Simulation summary

With HSEsol, we obtain for ScMgSe₂I (space group I4̄m2, no. 119) a calculated largest energy gap near the Fermi level of 2.601 eV and a calculated ε(lowest unoccupied) − ε(highest occupied) of 2.601 eV.

Calculations on Ti₄ZrHfN₆ (space group C2/m, no. 12) with MACE-MPA-0 (machine-learned potential) yield a B0 of 253 GPa.

With PBE+U, we obtain for TiHf₂Pb₃O₉ (space group P3m1, no. 156) a calculated band gap of 2.8 eV.

With DFT-LDA, we obtain for Cd substituting for Al in Al₂CuRu (space group P4/mmm, no. 123) (1 in every 16 substituted) a density of states within about 0.4 eV of the Fermi energy of 0.392 states/eV per atom.

Experiment gives K2SiF6 (Fm-3m) a formation enthalpy of -2956 kJ/mol (298 K). With DFT (PBEsol), we obtain for cubic K2SiF6 (space group Fm-3m) an E_form of -3.2 eV atom⁻¹.

With revPBE, we obtain for the (10-11) surface of Li2ZrN2 (space group P-3m1) (10.0 Å film) a CBM depth below vacuum of 2.0 eV.

Calculations on Cu substituting for Mg (site 2 of 2) in Mg₂GeSiO₆ (space group R3, no. 146) (1 in every 8 substituted) with PBEsol+D3(BJ) yield a calculated largest energy gap near the Fermi level of 3.203 eV and a calculated ε(lowest unoccupied) − ε(highest occupied) of 0.000 eV.

As measured, Sn (I41/amd) has a volume of 27.05 Å³/atom (diffraction). Calculations on tin (space group Cmce, no. 64) with MACE-MPA-0 (machine-learned potential) yield a volume of 28 Å³/atom.